Simulation summary

Task: estimate the r²SCANh result for ScInF4 (space group P-1).
Answer: calculated largest energy gap near the Fermi level 3.741 eV and calculated energy gap between occupied and unoccupied states 3.741 eV

Q: What does TASK give for W incorporated on the As sublattice ($\mathrm{W_{As}}$) in tetragonal ADA (H$_{6}$AsNO$_{4}$) (substituted fraction x = 1/4)?
A: The calculated largest energy gap near the Fermi level is 4.361 eV.

Q: What does HSE06 give for Cd incorporated on the Sc sublattice ($\mathrm{Cd_{Sc}}$) in thortveitite-type scandium pyrogermanate (space group C2/m, no. 12) (substituted fraction x = 1/6)?
A: The calculated largest energy gap near the Fermi level is 4.973 eV, the calculated energy gap between occupied and unoccupied states is 0.514 eV, the cell spin magnetic moment is 1 μB and the maximum site-projected spin moment is 0.196 μB.

Q: What does TM give for MgSn2ZnO4 (space group Pm)?
A: The calculated largest energy gap near the Fermi level is 1.531 eV and the calculated energy gap between occupied and unoccupied states is 1.531 eV.

Task: estimate the HSE06 result for Br incorporated on the Cl sublattice ($\mathrm{Br_{Cl}}$) (next to 1 Mn) in Fr$_{2}$MnCl$_{4}$ (space group I4/mmm, no. 139) (substituted fraction x = 1/16).
Answer: calculated largest energy gap near the Fermi level 4.946 eV, calculated energy gap between occupied and unoccupied states 4.946 eV, cell spin magnetic moment 0.000 μB and maximum site-projected spin moment 4.605 μB

Task: estimate the r2SCAN result for La5LuO9 (space group P3m1).
Answer: calculated largest energy gap near the Fermi level 4.191 eV and calculated energy gap between occupied and unoccupied states 4.191 eV

Task: estimate the HSE06 result for Pb incorporated on the Zn sublattice ($\mathrm{Pb_{Zn}}$) in wurtzstannite copper zinc silicon selenide (substituted fraction x = 1/4).
Answer: calculated largest energy gap near the Fermi level 1.824 eV and calculated energy gap between occupied and unoccupied states 1.824 eV
As measured, undoped Cu2ZnSiSe4 (wurtz-stannite, Pmn21) has a band gap of 2.2 eV (indirect, E parallel to c, extrapolated to 0 K).

Task: estimate the M06-2X result for Ag$_{2}$SnGeBr$_{6}$ (space group R3, no. 146).
Answer: calculated largest energy gap near the Fermi level 5.863 eV and calculated energy gap between occupied and unoccupied states 5.863 eV

Task: estimate the HSE06 result for Ir incorporated on the Rh sublattice ($\mathrm{Ir_{Rh}}$) in RhTaO$_{4}$ (space group P2/c, no. 13) (substituted fraction x = 1/4).
Answer: calculated largest energy gap near the Fermi level 1.996 eV and calculated energy gap between occupied and unoccupied states 1.996 eV

Task: estimate the vdW-DF3-opt2 result for K$_{2}$NaCoN$_{6}$O$_{12}$ (space group Fm$\bar{3}$, no. 202).
Answer: calculated largest energy gap near the Fermi level 2.525 eV and calculated energy gap between occupied and unoccupied states 2.525 eV

Task: estimate the LDA result for BaScCuSe$_{3}$ (space group Cmcm, no. 63).
Answer: calculated largest energy gap near the Fermi level 0.531 eV and calculated energy gap between occupied and unoccupied states 0.531 eV

Task: estimate the HSE06 result for N incorporated on the O sublattice ($\mathrm{N_{O}}$) in SrZnO$_{2}$ (strontium zinc oxide) (space group P3$_{1}$21, no. 152) (substituted fraction x = 1/18) (remark: doubtful).
Answer: calculated largest energy gap near the Fermi level 2.255 eV
When SrZnO2 (Pnma) is measured, the band gap is 3.95 eV (nanostructure, optical absorption edge).